CuHPO4 (R-3): theory against experiment

Volume. Calculations give 11.81 Å³/atom with r2SCAN+U and 11.79 Å³/atom with r2SCAN. In the lab it is 11.81 Å³/atom (183 K, diffraction).